{"formula": "SnPtS2Se2", "sg": "P-3m1", "xc": "r2SCAN+rVV10", "volume [Å^3/atom]": 22.6}
{"formula": "MgYFe4", "sg": "F-43m", "xc": "PET-OMat-S (machine-learned potential)", "remark": "without LO-TO splitting", "highest Γ-point phonon frequency [cm^-1]": 267}
{"formula": "Sn4S5Se3", "sg": "P3m1", "xc": "BEEF-vdW", "remark": "doubtful: it relaxed to a cell whose proportions differ from the given one's by over 8%", "conduction-band effective mass [m_e]": 0.58}
{"formula": "Cs2Ac2SeS3", "sg": "Pm", "case": "-0.8% uniaxial strain along [100]", "xc": "r2SCAN+D4", "average high-frequency dielectric constant": 4.206, "long-wavelength index of refraction (isotropic average)": 2.051}
{"formula": "AlS", "sg": "R-3m", "xc": "r2SCAN+rVV10", "volume [Å^3/atom]": 21.8}
{"formula": "BeGeSb2", "sg": "I-42d", "xc": "r²SCAN", "Voigt–Reuss–Hill shear modulus [GPa]": 41.23, "E_VRH [GPa]": 100.1, "second-order elastic constant C11 [GPa]": 98.84, "second-order elastic constant C12 [GPa]": 39.20, "second-order elastic constant C13 [GPa]": 37.00}
{"formula": "RbTlHfF6", "sg": "P312", "xc": "PET-MAD-S 1.6 (machine-learned potential)", "B_0 [GPa]": 19}
{"formula": "MoVRuC", "sg": "P-3m1", "xc": "PBEsol", "second-order elastic constant C33 [GPa]": 511.2, "second-order elastic constant C44 [GPa]": 89.28, "polycrystalline Poisson's ratio ν (Hill average)": 0.315, "polycrystalline longitudinal sound velocity [km/s]": 6.912, "polycrystalline shear wave velocity [km/s]": 3.596, "elastic Debye temperature θ_D [K]": 525.2}
{"formula": "KNbO3", "sg": "Amm2", "case": "biaxial ε_∥ = -1.2%, (001) plane", "expt.": "unstrained KNbO3 (orthorhombic perovskite, Amm2): highest zone-centre phonon 602 cm⁻¹ (ceramic, 300 K, Raman scattering)", "xc": "r²SCAN", "remark": "without LO-TO splitting", "highest Γ-point phonon frequency [cm^-1]": 621}
{"formula": "FeB-type HfSi", "case": "[010], [100] shear strain component = +2.25%", "xc": "r²SCAN", "average nearest-neighbor distance [angstrom]": 2.557, "shortest Si–neighbor distance in the first coordination shell [angstrom]": 2.442, "largest Si–ligand distance in the first coordination shell [angstrom]": 2.877}
{"formula": "Al3InS6", "sg": "Cm", "case": "biaxial ε_∥ = +2%, (001) plane", "xc": "r²SCAN", "calculated energy gap [eV]": 2.94}
{"formula": "CoNi3", "sg": "R-3m", "case": "biaxial ε_∥ = +2.4%, (0001) plane", "expt.": "unstrained CoNi3 (alloy, Fm-3m): ordered moment 1.9 μB (for Co, neutron diffuse scattering)", "xc": "MS-PBEl", "electronic DOS in a window of about ±0.2 eV centered on the Fermi energy [states/eV per atom]": 0.990, "⟨v_F⟩ [10⁵ m/s]": 3.495, "spin polarisation near the Fermi level [%]": -68.65, "maximum atom-resolved spin moment [Bohr magnetons]": 1.770}